2H-SnS2 (P-3m1), Ru substituting for Sn, 1 in 9 by HSE06 → calculated maximum bandgap in the neighbourhood of the Fermi energy 0.895 eV, calculated occupied-unoccupied gap 0.323 eV, total spin magnetic moment of the cell 2 μ_B, highest spin moment of any atom 1.465 μ_B; vs measured: undoped SnS2 (hexagonal, P-3m1): band gap 2.22 eV (300 K)
ZnPtIrZr (I$\bar{4}$m2), (1 0 0) slab, 4.1 Å film by PBEsol → calculated band-gap energy 0.00 eV
ordered Hf$_{0.25}$Ti$_{1.75}$N (Imm2), (0 1 0) slab, 10.4 Å film by r2SCAN+SOC (remark: doubtful: it includes the strain energy of another functional's geometry) → specific surface energy 2.48 J m-2
AgCuPd$_{2}$Br$_{12}$ (C2/m) by vdW-DF2 (remark: doubtful: it includes the strain energy of another functional's geometry) → energy relative to the composition-weighted average of PdCuBr$_{6}$ and PdAgBr$_{6}$ in their C2/m forms 1.097 meV/atom
PtSbSe (P3m1), (11-20) surface, 7.8 Å film by HSE06 → workfunction 4.63 eV
Ba3ZrTi2O9 (Amm2), F substituting for O (next to 1 Ti), 1 in 18 by HSE06 (remark: doubtful: it includes the strain energy of another functional's geometry) → substitution energy E$_{sub}$ 0.01 eV
ordered AgIn$_{0.5}$Ga$_{0.5}$Te$_{2}$ (I$\bar{4}$2m) by HSE12 → calculated maximum bandgap in the neighbourhood of the Fermi energy 1.050 eV, calculated occupied-unoccupied gap 1.050 eV; vs measured: AgIn0.5Ga0.5Te2 (alloy, I-42d): band gap 1.12 eV (film, 295 K, optical absorption edge)
chalcopyrite CdSiP$_{2}$, (1 1 0) slab, 6.0 Å film by HSE06 → specific surface energy 0.79 J m-2
ZnCu$_{5}$Au$_{4}$ (C2/m), (0 1 0) slab, 5.8 Å film by BLYP → average DOS within approximately ±0.2 eV of the Fermi level 0.325 states/eV per atom
Ga$_{4}$N$_{3}$As (Pmn2$_{1}$) by r2SCAN+SOC (remark: doubtful) → average DOS within approximately ±0.4 eV of the Fermi level 0.082 states/eV per atom
ordered K$_{2}$LiAl$_{0.5}$Ga$_{0.5}$P$_{2}$ (I222) by LDA → ΔE$_{f}$ -0.66 eV atom⁻¹
vacancy-ordered double perovskite Cs$_{2}$TeCl$_{6}$, neutral Te-on-Cl antisite defect, 36-atom cell by PBEsol → total spin magnetic moment of the cell 1 μ_B, highest spin moment of any atom 0.405 μ_B
CrPbCs$_{2}$Cl$_{6}$ (I4/m), substitutional Bi on the Pb site, 1 in 4 by MACE-MPA-0 (machine-learned potential) → substitution energy E$_{sub}$ 1.37 eV
ordered Ba$_{1.5}$Sr$_{1.5}$SnO (R$\bar{3}$m) by MACE-MPA-0 (machine-learned potential) → mean atomic volume 30.3 A^3/atom
PtMnSe$_{4}$ (C2/m), substitutional vanadium on the Mn site, 1 in 6 by HSE06 (remark: not the ground state; doubtful: it includes the strain energy of another functional's geometry) → substitution energy E$_{sub}$ -1.01 eV
GaAu$_{2}$Y$_{3}$Mg$_{3}$ (P$\bar{6}$2m), neutral Ga interstitial, 27-atom cell, from the pure elements by rev-vdW-DF2 (remark: doubtful: it includes the strain energy of another functional's geometry) → formation energy E$_{f}$ 1.19 eV
NbTi$_{2}$CN$_{2}$ (I4mm), (1 0 0) slab, 9.1 Å film by BLYP → workfunction 2.75 eV
ordered In$_{0.4}$Al$_{0.6}$N (R3m), neutral vacant Al site (site 2 of 3), 40-atom cell by PBEsol (remark: doubtful: the cell isn't fully relaxed) → total spin magnetic moment of the cell 2.668 μ_B, highest spin moment of any atom 0.492 μ_B
PdZn8 (I4/mmm), (100) surface, 8.1 Å film by LDA (remark: doubtful) → average DOS within approximately ±0.2 eV of the Fermi level 0.337 states/eV per atom
ScSbSe$_{3}$ (P2$_{1}$/m) by PET-OMAD-S+D3(BJ) (machine-learned potential) → bulk elastic modulus 36 GPa
ordered In$_{0.75}$Al$_{0.125}$Ga$_{0.125}$Se$_{0.75}$S$_{0.25}$ (P1) by optB88-vdW (remark: doubtful: it includes the strain energy of another functional's geometry) → energy relative to the composition-weighted average of In$_{3}$GaSe$_{3}$S and In$_{3}$AlSe$_{3}$S in their Cm forms -0.528 meV/atom
Sr2Pd3InSn4 (P-4m2), neutral Pd-on-Sn antisite (site 3 of 3), 30-atom cell, from the pure elements by PBEsol → formation energy E$_{f}$ 0.69 eV
SrNiGe2 (Cmcm), (001) surface, 8.3 Å film by r²SCAN → average DOS within approximately ±0.2 eV of the Fermi level 0.611 states/eV per atom
BiY$_{3}$O$_{3}$ (P$\bar{1}$), substitutional S on the O site (site 3 of 3), 1 in 12 by DD-r2SCANH → calculated maximum bandgap in the neighbourhood of the Fermi energy 0.947 eV, calculated occupied-unoccupied gap 0.947 eV
ordered CuIn$_{0.5}$Ga$_{0.5}$SeTe (C2), (1 0 0) slab, 8.8 Å film by HSE06 → calculated band-gap energy 1.65 eV
BiZnSrSb (C2/m), neutral vacant Zn site, 32-atom cell by LDA → calculated occupied-unoccupied gap 0.000 eV
Zn$_{2}$Zr$_{4}$S (C2/m), (0 1 0) slab, 9.4 Å film by r²SCAN → specific surface energy 1.79 J m-2
GaHf$_{6}$Sb$_{2}$ (P$\bar{6}$2m), (10$\bar{1}$0) slab, 6.5 Å film by r2SCAN+D3(BJ)-ATM → workfunction 3.98 eV
PtLaGe$_{3}$ (P2/m), (1 0 0) slab, 12.7 Å film by rev-vdW-DF2 → average DOS within approximately ±0.2 eV of the Fermi level 0.424 states/eV per atom
Ag$_{2}$YSi$_{2}$ (I4/mmm), neutral Si-on-Ag antisite defect, 25-atom cell by optB88-vdW → average DOS within approximately ±0.4 eV of the Fermi level 0.303 states/eV per atom
BeZnS2 (Pmc21), (010) surface, 12.5 Å film by HSE06 → conduction band minimum below the vacuum level 2.38 eV
ThLi$_{2}$Rb$_{2}$O$_{4}$ (C2/m), substitutional F on the O site (4-fold site), 1 in 16 by SOGGA (remark: doubtful: it includes the strain energy of another functional's geometry) → substitution energy E$_{sub}$ 0.87 eV